Bi<sub>3</sub>Hg in I4/mmm; r2SCAN; atomic volume 30 A^3/atom
PtSnS<sub>2</sub>Se<sub>2</sub>, two-dimensional crystal; PBEsol; hole effective mass m<sub>h</sub>* harmonically averaged over directions 0.372 m₀
ilmenite-type NaNbO3 in R-3; PBE; atomic volume 13 A^3/atom; vs experiment: volume = 12.83 Å³/atom (diffraction)
W<sub>4</sub>S<sub>3</sub>Se<sub>5</sub> in P3m1, +2% biaxial strain parallel to (0001); revTPSS; hole effective mass m<sub>h</sub>* harmonically averaged over directions 0.712 m₀
Bi2MnFeO6 in P4/mmm, at 4 GPa; PW91; magnetic moment per atom 0.7 μ_B/atom
tetragonal zirconium oxysulfide in P4/nmm, -0.75% biaxial strain parallel to (001); HSE06@PBE; computed energy gap 1.8 eV
Au2NiIn in Pmmm; PBEsol; wavenumber of the lowest-lying optical phonon at the Brillouin zone centre (negative if imaginary) 59.76 cm^-1
Fe<sub>3</sub>LaBa<sub>2</sub>O<sub>9</sub> in P-3m1, uniaxial ε_[11-20] = +2%, ε<sub>⊥</sub> = 0; LDA; electronic density of states near the Fermi level (within about 0.4 eV) 0.342 states/eV per atom; spin polarisation of the electronic states near the Fermi level -48.08 %; maximum spin magnetic moment on a single atom 2.616 Bohr magnetons; ΔE vs. the undeformed cell 4.309 meV atom⁻¹; σ (uniaxial, tension positive) 6.429 GPa
TaWCr2P4 in Amm2, at 3 GPa; r2SCAN; a-axis lattice constant 3.146 Å; b-axis lattice constant 6.246 Å; unit-cell parameter c 11.00 Å; ρ 9.105 g/cm³; average nearest-neighbor distance ⟨d<sub>NN</sub>⟩ 2.365 Å; shortest Cr–neighbor distance in the first coordination shell 2.327 Å
PbYPS in P4/mmm; SevenNet-0 (machine-learned potential); heat of formation -1.0 eV atom⁻¹
HgCdSSe in R3m, -1% [0001] uniaxial strain; Stillinger-Weber (force field); wavenumber of the lowest-lying optical phonon at the Brillouin zone centre (negative if imaginary) 64.95 cm^-1
InB<sub>4</sub>N<sub>5</sub> in R3m; MACE-MPA-0 (machine-learned potential) (remark: doubtful: it relaxed to a cell whose proportions differ from the given one's by over 8%); atomic volume 8 A^3/atom
wurtzite copper(I) chloride in P6<sub>3</sub>mc, -3% biaxial strain parallel to (0001); GFN1-xTB (tight binding); wavenumber of the lowest-lying optical phonon at the Brillouin zone centre (negative if imaginary) 51.36 cm^-1
WTi<sub>4</sub>C<sub>5</sub> in R-3m, +1% [0001] uniaxial strain; PBEsol; atomic volume 10 A^3/atom
Ni<sub>2</sub>CoIrSi<sub>4</sub> in Pm, -2.4% biaxial strain parallel to (001); PET-MAD-S 1.6 (machine-learned potential); ΔE vs. the undeformed cell 14.70 meV atom⁻¹; avg. in-plane stress (+ = tension) -8.089 GPa
GaAlSb2 in C2/m, +2% biaxial strain in the (001) plane, other dimensions held; SCAN (remark: doubtful: the k-mesh, or the interpolation on it, may be too coarse); electronic density of states near the Fermi level (within about 0.2 eV) 0.358 states/eV per atom; Fermi velocity averaged over the Fermi surface 9.433 10⁵ m/s
half-Heusler niobium iron antimonide, +4.5% [001] uniaxial strain; PET-OMat-S (machine-learned potential); ΔE vs. the undeformed cell 28.19 meV atom⁻¹; σ (uniaxial, tension positive) 11.11 GPa
SnZrTe<sub>4</sub>, two-dimensional crystal; r2SCAN; vacuum work function 5.4 eV
SiGe in Imm2, -0.75% biaxial strain parallel to (100); GFN1-xTB (tight binding); wavenumber of the lowest-lying optical phonon at the Brillouin zone centre (negative if imaginary) 79.99 cm^-1
Pb<sub>5</sub>SeTe<sub>4</sub> in R-3m; GFN1-xTB (tight binding); atomic volume 29 A^3/atom
Co<sub>6</sub>TiGe<sub>3</sub>Si<sub>3</sub> in P6mm; PBEsol; electronic density of states near the Fermi level (within about 0.4 eV) 0.714 states/eV per atom; spin polarisation of the electronic states near the Fermi level -0.65 %; maximum spin magnetic moment on a single atom 0.153 Bohr magnetons
Be<sub>2</sub>RbBO<sub>3</sub>F<sub>2</sub> in R32, keeping the CsBe<sub>2</sub>BO<sub>3</sub>F<sub>2</sub> lattice; PBE; ε(0) 6
Ag<sub>2</sub>Na in Fd-3m, under 2.5 GPa; PW91; ν (Hill average) 0.305; polycrystalline longitudinal elastic wave velocity v<sub>l</sub> 4.087 km/s; transverse elastic wave velocity in the polycrystal 2.163 km/s; elastic Debye temperature θ<sub>D</sub> 263.4 K; vs experiment: Ag2Na (Fd-3m) at ambient pressure: Debye temperature = 233 K (polycrystal, calorimetric, low-temperature heat capacity)
β-Si3N4 in P63/m, +2.4% biaxial strain in the (0001) plane; HSE06@PBE; computed lowest direct band-gap energy E<sub>dir</sub> 5.937 eV; vs experiment: unstrained Si3N4 (c (cubic), Fd-3m): band gap = 4.8 eV
L12 Pt<sub>3</sub>Mn in Pm-3m; PBEsol; atomic volume 15 A^3/atom; vs experiment: volume = 14.80 Å³/atom (diffraction)
In4NAs3 in R3m; MACE-MPA-0 (machine-learned potential); atomic volume 26 A^3/atom
Cs2SnZnBr6 in I4/m; PBE+D3(BJ) (remark: doubtful: it includes the strain energy of another functional's geometry); heat of formation -1.4 eV atom⁻¹
TaVO<sub>4</sub> in Cmc2<sub>1</sub>, under 10 GPa; LDA+U; magnetic moment per atom 0.3 μ_B/atom
Ru<sub>2</sub>NbTi in Fm-3m; PBEsol; Fermi velocity averaged over the Fermi surface 3.425 10⁵ m/s
TaNb2WO8 in P-1, -1% uniaxial strain along [010]; PBEsol; atomic volume 11 A^3/atom
PdPt<sub>7</sub>GeSi<sub>7</sub> in Pm, +1.5% [001] uniaxial strain; r2SCAN; a-axis lattice constant 5.604 Å; b-axis lattice constant 7.180 Å; unit-cell parameter c 6.084 Å; ρ 11.81 g/cm³; average nearest-neighbor distance ⟨d<sub>NN</sub>⟩ 2.427 Å; shortest Si–neighbor distance in the first coordination shell 2.407 Å
Ga<sub>2</sub>In<sub>2</sub>SbAs<sub>3</sub> in R3m; B3LYP; computed energy gap 0.0 eV